First-principles data

| Formula | Theory | Volume [Å³/atom] | experiment |
|---|---|---|---|
| monoclinic dicopper tin trisulfide | PET-MAD-S 1.6 (machine-learned potential) | 20.0 | volume = 20.06 Å³/atom (293 K, diffraction) |